First-principles data

Formula & Symmetry & System & Functional & Result & measured \\
\hline
Na3TaF8 & C2/c & -2% biaxial strain in the (100) plane & DFT (PBEsol) & volume 12 Å³ per atom & unstrained Na3TaF8 (C2/c): volume 12.28 Å³/atom (153 K, diffraction) \\
MgNi₂Cl₆ & C2/m & - & DFT-LDA & net magnetization 0.4 μB/atom & - \\